DFT results

Crystal  Symmetry  Theory  Remark  Mean atomic volume [Å³ per atom]  observed
RbTiO(AsO4)  Pna21  PBE+D3  -  15.1  volume 14.89 Å³/atom (295 K, diffraction)
Na2SrGeS4  R3c  BLYP  -  25.4  volume 23.15 Å³/atom (296 K, diffraction)
cubic CeO2  -  rVV10  -  13.9  volume 13.20 Å³/atom (diffraction)
spherocobaltite (CoCO3)  -  rVV10  -  9.5  volume 9.37 Å³/atom (diffraction)
Pb3(B3O7)(NO3)  Pnma  vdW-DF3-opt2  -  13.6  volume 13.46 Å³/atom (293 K, diffraction)
K2Mo2O7  P-1  revPBE+D3  -  16.5  volume 15.79 Å³/atom (diffraction)
1T-SnSe2  P-3m1  rVV10  -  27.1  volume 25.73 Å³/atom (diffraction)
β-UO3  -  RPBE  it relaxed far from the starting structure  17.9  UO3 (Pm-3m): volume 17.82 Å³/atom (diffraction)
Bi12SiO20  I23  revPBE+D3  -  15.6  volume 15.63 Å³/atom (diffraction)
Li2Pt3B  P4332  BEEF-vdW  -  13.5  volume 12.84 Å³/atom (diffraction)
NdVO4  I41/amd  PBE  -  14.8  volume 14.39 Å³/atom (diffraction)
Cs2AgF4  Cmce  rev-vdW-DF2  -  21.2  Cs2AgF4 (I4/mmm): volume 21.27 Å³/atom (diffraction)
Rh  Fm-3m  r2SCANh  -  13.6  volume 13.75 Å³/atom (diffraction)
Th3P4-type Hf3N4  -  PBE0  -  10.7  volume 10.75 Å³/atom (diffraction)
SrCrO4  P21/c  MS2  -  14.3  volume 14.26 Å³/atom (diffraction)
FeO  Fm-3m  optB86b-vdW  -  9.5  volume 10.12 Å³/atom (298 K, diffraction)
forsterite (Mg2SiO4)  -  r2SCAN+D4  -  10.3  volume 10.36 Å³/atom (295 K, diffraction)
ZrAu2  I4/mmm  PBE+D3  -  18.4  -
α-ThC2  -  PET-OMat (a learned potential that was trained on PBE), at its own relaxed structure and not DFT's  -  15.7  volume 14.69 Å³/atom (diffraction)
Hf5Sn3  P63/mcm  OFR2  -  21.4  volume 22.19 Å³/atom (diffraction)
D-type Er2S3  -  r2SCAN+D3  -  22.7  volume 22.95 Å³/atom (diffraction)
Heusler Ni2MnSn  -  HSEsol  -  13.4  volume 13.85 Å³/atom (diffraction)
low-BaSi2O5  -  HSEsol  -  14.8  volume 15.05 Å³/atom (diffraction)
tetragonal LaC2  I4/mmm  PBE  -  17.1  volume 16.95 Å³/atom (diffraction)
NaInSe2  R-3m  r2SCAN+D4  -  23.8  volume 23.79 Å³/atom (diffraction)
cubic CdTe  -  r2SCAN  -  35.2  volume 34.01 Å³/atom (diffraction)
Rb2Zn3(SeO3)4  P21/c  r2SCAN+D3  -  17.0  volume 17.32 Å³/atom (293 K, diffraction)
Pb2VO2(SeO3)2Cl  P21  MS2  -  15.8  volume 15.75 Å³/atom (293 K, diffraction)
hP12-WB2  -  LDA  -  8.9  volume 8.91 Å³/atom (diffraction)
HoIr  Pm-3m  OFR2  -  19.1  volume 19.36 Å³/atom (diffraction)
PrNi5  P6/mmm  AM05  -  13.6  volume 14.12 Å³/atom (diffraction)
rock-salt UO  -  MS2  -  13.9  volume 14.89 Å³/atom (diffraction)